DFT results

At the SG4 level, monoclinic ordered Zr0.25Ti0.75Si (Cm, no. 8) (+2% [100] uniaxial strain) shows an electronic DOS in a window of about ±0.2 eV centered on the Fermi energy of 0.373 states/eV per atom, a strain energy of 2.858 meV per atom and a σ_uniaxial (tensile > 0) of 3.149 GPa.

According to HISS, rhombohedral AgPd4 (R-3m, no. 166) has an electronic DOS in a window of about ±0.2 eV centered on the Fermi energy of 0.913 states/eV per atom.

According to r2SCAN+D3(BJ)+SOC, tetragonal AgGaPdPt (I4/mmm, no. 139) has an electronic DOS in a window of about ±0.2 eV centered on the Fermi energy of 0.258 states/eV per atom.

According to DFT (PBEsol), tetragonal InSb (I4/m, no. 87) (cell parameters taken from InBi) (remark: doubtful) has an electronic DOS in a window of about ±0.2 eV centered on the Fermi energy of 0.504 states/eV per atom.

According to DFT-LDA, antiperovskite AlCGd3 ((001) in-plane biaxial strain of -2.4%) has an electronic DOS in a window of about ±0.2 eV centered on the Fermi energy of 0.538 states/eV per atom, a spin polarization P close to the Fermi level of -18.62 % and a largest local spin magnetic moment μ_spin of 6.937 μ_B.

According to rVV10, FeC2N2S2 (C2/m) (remark: not the ground state) has an electronic DOS in a window of about ±0.2 eV centered on the Fermi energy of 0.407 states/eV per atom, a spin polarization P close to the Fermi level of -93.24 % and a largest local spin magnetic moment μ_spin of 3.235 μ_B. When FeC2N2S2 (C2/m) is measured, the ordered moment is 4.95 μB (for Fe, 10 K, neutron powder diffraction).

At the DFT-LDA level, orthorhombic RhTa (Cmcm, no. 63) shows an electronic DOS in a window of about ±0.2 eV centered on the Fermi energy of 0.710 states/eV per atom and a mean Fermi speed of 4.001 10⁵ m/s.

At the OFR2 level, Ta2MoPd (Fm-3m) shows an electronic DOS in a window of about ±0.2 eV centered on the Fermi energy of 1.043 states/eV per atom and a mean Fermi speed of 3.580 10⁵ m/s.

According to r2SCAN-L, cubic RhTi3 (Fm-3m, no. 225) (remark: not the ground state; doubtful: the cells may be in different spin or electronic states, so their differences needn't come from the stated change) has an electronic DOS in a window of about ±0.2 eV centered on the Fermi energy of 0.791 states/eV per atom and a mean Fermi speed of 2.149 10⁵ m/s.

According to HSE06 hybrid DFT, Sc3RuCu2 (P4/mmm) has an electronic DOS in a window of about ±0.2 eV centered on the Fermi energy of 0.505 states/eV per atom.

At the HSE12s+SOC level, tetragonal ordered Ta0.5Nb0.5Co3 (P4/mmm, no. 123) shows an electronic DOS in a window of about ±0.2 eV centered on the Fermi energy of 0.298 states/eV per atom.

At the DFT (PBEsol) level, ZrAuGa2 (P4/mmm) (remark: doubtful: the k-mesh, or the interpolation on it, may be too coarse) shows an electronic DOS in a window of about ±0.2 eV centered on the Fermi energy of 0.358 states/eV per atom.

At the mBEEF level, Pb2GeSn (Pmm2) (at 4.5 GPa) shows an electronic DOS in a window of about ±0.2 eV centered on the Fermi energy of 0.193 states/eV per atom.

At the r2SCAN+SOC level, ε-Cu3Sn (Pmmn, no. 59) ((001) in-plane biaxial strain of -0.8%) shows an electronic DOS in a window of about ±0.2 eV centered on the Fermi energy of 0.259 states/eV per atom, a strain energy of 0.951 meV per atom and a half-trace of the in-plane stress tensor (compression negative) of -1.214 GPa.

According to r2SCAN meta-GGA, tetragonal Au2NiZn (P4/mmm, no. 123) has an electronic DOS in a window of about ±0.2 eV centered on the Fermi energy of 0.291 states/eV per atom, a mean Fermi speed of 5.442 10⁵ m/s, a polarization-averaged intraband plasma energy of 4.824 eV, a free-carrier plasma energy in the ab plane of 5.295 eV, an intraband plasma frequency ωp (E ∥ c) of 3.706 eV and a bulk resistivity × MFP, directional mean of 16.00 10⁻¹⁶ Ω m².

At the DFT (PBEsol) level, rhombohedral CaSSeY (R3m, no. 160) (+1.2% shear deformation between [0001] and [1-100]) shows an electronic DOS in a window of about ±0.2 eV centered on the Fermi energy of 0.342 states/eV per atom, a mean Fermi speed of 6.356 10⁵ m/s, a strain energy of 0.647 meV per atom and a shearing stress of 0.773 GPa.

According to DFT-LDA, monoclinic CCa2Cu2Ge2 (C2/m, no. 12) has an electronic DOS in a window of about ±0.2 eV centered on the Fermi energy of 0.460 states/eV per atom.

At the r2SCAN+SOC level, Au5In (P-6m2) shows an electronic DOS in a window of about ±0.2 eV centered on the Fermi energy of 0.291 states/eV per atom.

At the revTPSS level, tetragonal CuLaSn3 (I4mm, no. 107) shows an electronic DOS in a window of about ±0.2 eV centered on the Fermi energy of 0.460 states/eV per atom.

At the vdW-DF2 level, MnPd2PtO6 (Cmmm) shows an electronic DOS in a window of about ±0.2 eV centered on the Fermi energy of 0.432 states/eV per atom, a spin polarization P close to the Fermi level of -39.93 % and a largest local spin magnetic moment μ_spin of 3.815 μ_B.

According to HISS, hexagonal GePd2 (P-62m, no. 189) ((0001) in-plane biaxial strain of +3%) has an electronic DOS in a window of about ±0.2 eV centered on the Fermi energy of 0.179 states/eV per atom, a strain energy of 9.122 meV per atom and a half-trace of the in-plane stress tensor (compression negative) of 2.807 GPa.

At the r2SCAN meta-GGA level, CdGe2SiP4 (Fmm2) shows an electronic DOS in a window of about ±0.2 eV centered on the Fermi energy of 0.077 states/eV per atom.

According to BEEF-vdW, orthorhombic CRuTi (Pmn2_1, no. 31) has an electronic DOS in a window of about ±0.2 eV centered on the Fermi energy of 0.546 states/eV per atom.

At the vdW-DF2 level, hexagonal PPdTi (P-62m, no. 189) shows an electronic DOS in a window of about ±0.2 eV centered on the Fermi energy of 0.975 states/eV per atom.

At the mBEEF level, TiTaN (P4/nmm) shows an electronic DOS in a window of about ±0.2 eV centered on the Fermi energy of 0.427 states/eV per atom.

At the DFT-LDA level, TaVSiC3 (P3m1) shows an electronic DOS in a window of about ±0.2 eV centered on the Fermi energy of 0.569 states/eV per atom.

According to DFT-LDA, monoclinic MgNi4Sb (C2/m, no. 12) has an electronic DOS in a window of about ±0.2 eV centered on the Fermi energy of 0.714 states/eV per atom.

At the r2SCAN meta-GGA level, rhombohedral AuCNb2 (R3m, no. 160) shows an electronic DOS in a window of about ±0.2 eV centered on the Fermi energy of 0.662 states/eV per atom, a mean Fermi speed of 4.008 10⁵ m/s, a polarization-averaged intraband plasma energy of 4.843 eV, a free-carrier plasma energy in the ab plane of 5.031 eV, an intraband plasma frequency ωp (E ∥ c) of 4.443 eV and a bulk resistivity × MFP, directional mean of 9.874 10⁻¹⁶ Ω m².

At the vdW-DF3-opt1 level, VW2 (I4/mmm) shows an electronic DOS in a window of about ±0.2 eV centered on the Fermi energy of 0.432 states/eV per atom and a mean Fermi speed of 7.284 10⁵ m/s.

According to r2SCAN meta-GGA, half-Heusler MgPtSb ((110) in-plane biaxial strain of +1%) has an electronic DOS in a window of about ±0.2 eV centered on the Fermi energy of 0.393 states/eV per atom, a mean Fermi speed of 8.332 10⁵ m/s, a strain energy of 1.934 meV per atom and a half-trace of the in-plane stress tensor (compression negative) of 1.452 GPa.

According to r2SCAN meta-GGA, monoclinic I2MoO2 (C2/c, no. 15) (pressure: 4 GPa) has an electronic DOS in a window of about ±0.2 eV centered on the Fermi energy of 0.124 states/eV per atom.

At the DFT (PBEsol) level, Au2PdInSb (P3m1) shows an electronic DOS in a window of about ±0.2 eV centered on the Fermi energy of 0.419 states/eV per atom, a C11 of 113.0 GPa, a C12 of 91.64 GPa, a C13 of 96.17 GPa, a C33 of 103.5 GPa and a C44 of 34.43 GPa.